Computed values

According to revTPSS, hafnium titanium boride (HfTiB₄) [P6/mmm] has a volume of 9.1 Å³ per atom.
At the MACE-MPA-0 (machine-learned potential) level, AgCNS [Pnnm] (+1.5% biaxial strain in the (001) plane) (remark: without LO-TO splitting) shows a highest zone-center phonon frequency of 2148 cm⁻¹. Experimentally, unstrained AgCNS (C2/c) has a highest zone-centre phonon of 2150 cm⁻¹ (powder, Raman).
At the DFT-HSE06 level, NbO2 [Pa-3] (remark: without LO-TO splitting) shows a highest zone-center phonon frequency of 526 cm⁻¹.
According to DFT-PBEsol, KLiCdSe2 [P3m1] has a mean electron effective mass of 0.15 electron masses.
At the SevenNet-l3i5 (machine-learned potential) level, barium hafnium selenide (Ba₂HfSe₄) [I4/mmm] shows a bulk modulus of 48 GPa.
According to DFT-HSE06, Cd5SSeTe3 [R3m] (-0.8% uniaxial strain along [0001]) has a calculated smallest direct gap of 1.018 eV, an energy relative to the unstrained cell of 0.370 meV/atom and a uniaxial stress, positive in tension of -0.460 GPa.
At the DFT-r2SCAN level, barium calcium gold phosphide (BaCaAu₂P₂) [P-3m1] shows a formation energy of -1.03 eV per atom.
According to DFT-HSE06, the Nb-Ru-Al compound NbRu₃Al₂ [Cmmm] has a density of states within about 0.2 eV of the Fermi level of 0.209 states/eV per atom.
According to DFT-HSE06, the W-Ir-Co compound W₂IrCo [P4/mmm] (fixed W₂IrRh cell) has a density of states within about 0.2 eV of the Fermi level of 0.355 states/eV per atom and a mean Fermi velocity of 8.401 10⁵ m/s.
At the DFT-r2SCAN level, molybdenum palladium nickel germanide (MoPdNi₂Ge₂) [P4mm] ([001] axis strained uniaxially by -0.5%) (remark: without LO-TO splitting) shows a highest zone-center phonon frequency of 284 cm⁻¹.
At the OFR2 level, Zr3ZnGa3Ge2 [P-62m] shows a density of states within about 0.2 eV of the Fermi level of 0.560 states/eV per atom.
At the PET-MAD-S 1.6+D3(BJ) (machine-learned potential) level, In₃Al₂AsSb₄ [R3m] (under 2 GPa pressure) (remark: without LO-TO splitting) shows a highest zone-center phonon frequency of 369 cm⁻¹.
According to DFT-r2SCAN, SrRh2Zn [R-3m] has a lowest optical phonon at the zone centre (negative if imaginary) of 48.72 cm⁻¹, a resistivity from phonons at 300 K (in the basal plane) of 31.01 μΩ cm, a resistivity from phonons at 300 K (along c) of 134.6 μΩ cm, an electron-phonon coupling constant λ of 0.318 and an electrons' mean free path at 300 K of 10.90 nm.
At the DD-PBE0 level, Cd2ZnF6 [P-3m1] shows a calculated band gap of 6.58 eV.
At the DFT-PBEsol level, magnesium lutetium carbide (MgLu₃C) [Pm-3m] shows a bulk modulus of 76 GPa.
At the r²SCAN+rVV10 level, copper hafnium nitride (CuHfN₂) [I4₁/amd] shows a calculated band gap of 0.00 eV.
According to PET-MAD-S 1.6 (machine-learned potential), Zn₄SnGeO₈ [F-43m] has a volume of 10.9 Å³ per atom.
At the HSEsol level, the Ca-Y-Cu-Al compound CaYCuAl [F-43m] shows a volume of 22.8 Å³ per atom.
According to MS-B86bl, the Hf-Au compound HfAu [P4/nmm] (fixed TaAu cell) (remark: doubtful) has a mean Fermi velocity of 4.019 10⁵ m/s.
At the DFT-PBEsol level, the Sc-Zr-Ru-Au compound ScZrRuAu [P4mm] (remark: without LO-TO splitting) shows a highest zone-center phonon frequency of 271 cm⁻¹.
According to DFT-PBEsol, yttrium molybdenum oxide (YMoO₄) [C2/c] (remark: doubtful: two programs disagree under PBEsol) has a largest spin moment on one atom of 0.500 μB.
At the optB86b-vdW level, the Sc-Ti-Ga compound Sc₂TiGa [P4/mmm] shows a volume of 19.3 Å³ per atom.
At the SevenNet-l3i5+D3(BJ) (machine-learned potential) level, In₂Ga₂Se₃Te [R3m] shows a shear modulus (Hill average) of 11.23 GPa, a Young's modulus (Hill average) of 29.52 GPa, an elastic constant C11 of 61.58 GPa, an elastic constant C12 of 30.13 GPa, an elastic constant C13 of 12.16 GPa and an elastic constant C33 of 30.37 GPa.
According to DFT-r2SCAN, the Mg-La-Y compound MgLa₃Y₂ [P4/mmm] ([110] axis strained uniaxially by -1.5%) (remark: doubtful: it relaxed to a cell whose proportions differ from the given one's by over 8%) has a lowest optical phonon at the zone centre (negative if imaginary) of 47.91 cm⁻¹.
At the r²SCAN+D3(BJ) level, IBr [P21/c] (at 3 GPa) shows a lowest optical phonon at the zone centre (negative if imaginary) of 24.52 cm⁻¹.
At the optB88-vdW level, alpha-TiAu shows a density of states within about 0.2 eV of the Fermi level of 0.531 states/eV per atom and a mean Fermi velocity of 4.116 10⁵ m/s.
According to r²SCAN+SOC, the Ca-Y-Cu-Ga compound CaYCu₂Ga₄ [Amm2] has a density of states within about 0.2 eV of the Fermi level of 0.268 states/eV per atom.
At the PET-MAD-S 1.6 (machine-learned potential) level, zirconium hafnium oxide (Zr₃HfO₈) [I-42m] shows a mean lattice thermal conductivity at 300 K of 3.023 W/(m K), a lattice thermal conductivity across the c axis at 300 K of 3.438 W/(m K), a lattice thermal conductivity along the c axis at 300 K of 2.192 W/(m K) and a mean lattice thermal conductivity at 300 K with a single isotope of each element of 3.027 W/(m K).
At the DFT-HSE06 level, Pb₄P₂IBr [P2/m] shows a calculated band gap of 0.00 eV.
At the DFT (LDA) level, the Ti-W-Pt compound TiW₂Pt [Ama2] shows a density of states within about 0.2 eV of the Fermi level of 0.946 states/eV per atom.
At the vdW-DF level, Al₂CO [R-3m] shows a hole mass (harmonic mean over directions) of 0.659 m_e, a shear modulus (Hill average) of 117.3 GPa, a Young's modulus (Hill average) of 286.4 GPa, an elastic constant C11 of 347.1 GPa and an elastic constant C12 of 110.2 GPa.
According to r²SCAN+D4, Ca₂MgTe₂S [Immm] has a calculated smallest direct gap of 2.399 eV.